Simulation summary

With HSE06+D3, we obtain for the barium samarium indium selenide Ba₂SmInSe₅ in Cmc2₁ (remark: 4f levels left out) a computed least direct gap of 1.99 eV.

With TASK, we obtain for KSb₅S₈ in Pc (structure relaxed with r2SCAN+rVV10) a computed least direct gap of 2.28 eV. When KSb5S8 (Pc) is measured, the optical gap is 1.82 eV (crystalline).

With CAM-B3LYP, we obtain for stibnite antimony(III) sulfide (structure relaxed with r2SCAN+rVV10) a computed least direct gap of 4.31 eV. In experiments on it, the smallest direct gap is 1.72 eV (single crystal, optical absorption).

Calculations on rutile stannic oxide with B3LYP yield a computed least direct gap of 2.83 eV. In the lab, it shows a band gap of 3.6 eV (300 K, optical).